Simulation summary

Li$_2$Dy$_3$Ga$_9$ [Immm] / DFT-r2SCAN / ρ: 7.36 g/cc / ΔE vs. competing phases: 52 meV/atom / density of states at the Fermi level: 0.38 per eV per atom
Mg$_3$MnTe$_4$ [P$\bar{4}$m2] / r2SCANh / net magnetic moment μ: 0.00 Bohr magnetons per atom
MnZnSb [P2$_1$/m] / DFT-r2SCAN / ρ: 7.06 g/cc / ΔE vs. competing phases: 39 meV/atom / E$_{coh}$: 2.53 eV per atom / density of states at the Fermi level: 0.40 per eV per atom; vs lab value: MnZnSb (ZrSiSe type, P4/nmm): density = 7.11 g/cm³ (refined occupancies Mn 0.889, Zn 0.942, X-ray diffraction)
α-SrSiO3 [C2/c] / r2SCANh / cell volume per atom: 14.8 Å³ per atom; vs lab value: volume = 14.87 Å³/atom (293 K, diffraction)
CuZn2AlSe4 [I-42m] / r2SCAN+rVV10 / pressure derivative of the average refractive index (dn/dP): -2.97 10⁻³ per GPa / maximum stress-optic coefficient: 26.23 per TPa / max. AOFM for longitudinal acoustic waves: 8.50 10⁻¹⁵ s³/kg / highest value of the Brillouin figure n⁷p²/(ρv): 47.0 10⁻⁹ m² s/kg
Cs$_2$Pt$_3$Se$_4$ [Fmmm] / DFT-HSE06 / computed E$_g$: 2.16 eV
Y$_4$GeSi$_3$ [Pmm2] / DFT-r2SCAN / cell volume per atom: 22.0 Å³ per atom
CsCl-type CaHg [Pm-3m] / DFT-r2SCAN / bulk modulus: 42 GPa
AuCrO$_4$ [P$\bar{1}$], temperature: 300 / Boltzmann equation in PET-OMat, on a structure that the potential relaxed and DFT didn't (remark: without scattering by spins) / mean LTC at room temperature (phonon Boltzmann equation, machine-learned force field): 6.75 W/(m·K) / MLIP-BTE lattice thermal conductivity κ$_L$ in the best-conducting direction at room temperature: 9.91 W/(m·K) / MLIP-BTE phonon thermal conductivity at room temperature, minimised over all directions: 2.23 W/(m·K) / κ$_{ph}$ anisotropy ratio (max/min, 300 K, MLFF + BTE): 4.44 / isotopically pure mean κ$_L$ at room temperature (MLIP, BTE): 6.75 W/(m·K) / lattice thermal conductivity κ$_a$ at room temperature (Boltzmann transport, ML potential): 5.23 W/(m·K)
Ag$_2$Ga$_2$Se$_3$S [C2], (001) face / DFT-r2SCAN / surface energy σ: 0.39 J/m²
Ba2IrGa [R3m] / rev-vdW-DF2 / cell volume per atom: 35.7 Å³ per atom
Nb$_2$ReB$_2$ [P4/mbm] / DFT-r2SCAN / ρ: 10.90 g/cc / ΔE vs. competing phases: -36 meV/atom / E$_{coh}$: 7.29 eV per atom / density of states at the Fermi level: 0.31 per eV per atom